* B27 TiSi, (010)-oriented surface, 7.2 Å slab: DFT-PBE density of states within about 0.2 eV of the Fermi energy 0.661 states/eV per atom
* Si2CGe [P3m1]: PBEsol+D3(BJ) density of states within about 0.4 eV of the Fermi energy 0.196 states/eV per atom
* CdZnTe$_2$ (cadmium zinc telluride), film, in (110) orientation,, t ≈ 9 Å, outermost Te atoms replaced with S: revPBE theoretical band-gap energy 1.18 eV
* Al1 As1 Bi1 Ga1 [R3m], (11-20)-oriented surface, 8.4 Å slab: DFT (LDA) average nearest-neighbor distance 2.504 Å, film thickness measured between the outermost atomic centers 7.472 Å, shortest interatomic contact 2.429 Å
* As1 In4 Sb3 [P-43m], point defect V$_{As}^{×}$, supercell of 32 atoms: DFT-PBE average outward displacement of the defect's nearest neighbors 0.054 Å, maximum host-atom displacement 0.677 Å
* Al-Ni compound Al$_3$Ni$_2$ [R-3m], point defect Pd$_{Ni}$, x_Pd = 12.5%: DFT-PBE unit-cell edge length a 2.800 Å, c-axis length 30.94 Å, mean dopant–neighbour distance over the 12 closest atoms 2.684 Å, relative change in volume per atom 1.792 %
* HfZrSi$_2$ (hafnium zirconium silicide) [P2$_1$/m], (100)-oriented surface, 5.3 Å slab: vdW-DF (remark: doubtful: it includes the strain energy of another functional's geometry) E$_{surf}$ 1.66 J/m^2
* Pt-Al compound PtAl [P4/mmm], (110)-oriented surface, 6.8 Å slab: DFT-PBE work function Φ 4.70 eV
* Cu-Ga-Sn compound Cu$_6$GaSn [P-6m2], point defect H$_{i}^{×}$, supercell of 24 atoms: vdW-DF-cx density of states within about 0.4 eV of the Fermi energy 0.278 states/eV per atom
* Ga$_5$AlAs$_6$ (gallium aluminum arsenide) [P3m1]: r2SCANh theoretical largest eigenvalue gap in the neighborhood of the Fermi level 1.502 eV, theoretical energy gap between occupied and unoccupied states 1.502 eV
* rocksalt MgO, (001)-oriented surface, 8.4 Å slab: PBE+D3(BJ) conduction band minimum below the vacuum level 1.62 eV; vs observed: MgO (Fm-3m): electron affinity = 1 eV
* diamond cubic Si [Fd-3m]: DFT-r2SCAN volume per atom 20.1 A^3/atom; vs observed: volume = 20.02 Å³/atom (298 K, diffraction)
* Al1 C1 In1 Te1 [R3m]: DFT-r2SCAN density of states within about 0.4 eV of the Fermi energy 0.289 states/eV per atom
* CsCl-type CoSi [Pm-3m], (110) surface, 7.9 Å film: DFT-PBE E$_{surf}$ 0.91 J/m^2
* SnSi7 [P-4m2], neutral Sn-on-Si antisite (site 2 of 4), 32-atom cell: DFT-HSE06 theoretical largest eigenvalue gap in the neighborhood of the Fermi level 0.567 eV, theoretical energy gap between occupied and unoccupied states 0.567 eV
* rocksalt ScN, (001)-oriented surface, 6.8 Å slab: PW91 (remark: doubtful: it includes the strain energy of another functional's geometry) E$_{surf}$ 1.29 J/m^2
* calcite (CaCO$_3$): HSE06@PBE theoretical largest eigenvalue gap in the neighborhood of the Fermi level 7.247 eV, theoretical energy gap between occupied and unoccupied states 7.247 eV
* Ge2 Si3 [C2/m], (110)-oriented surface, hydrogen-terminated film, 7.7 Å thick: DFT-HSE06 theoretical band-gap energy 2.19 eV
* GaAlAsSb [P3m1]: DFT-PBE theoretical smallest direct gap 0.412 eV
* ZnInAlS$_4$ (zinc indium aluminum sulfide) [R3m], (11-20)-oriented surface, 5.9 Å slab: PET-MAD-S 1.6 (machine-learned potential) E$_{surf}$ 0.50 J/m^2
* YBr [P-3m1]: DFT-r2SCAN density of states within about 0.4 eV of the Fermi energy 0.982 states/eV per atom
* WNbO$_4$ (tungsten niobium oxide) [Cmmm], (010)-oriented surface, 10.6 Å slab: DFT-PBE density of states within about 0.2 eV of the Fermi energy 0.465 states/eV per atom
* InGaAlAs3 [P3m1], (11-20) surface, 8.2 Å film: revTPSS ionisation energy 5.13 eV
* PbSnO2 [Pmm2], sheet, 1 layer: rVV10 (remark: doubtful) ionisation energy 5.03 eV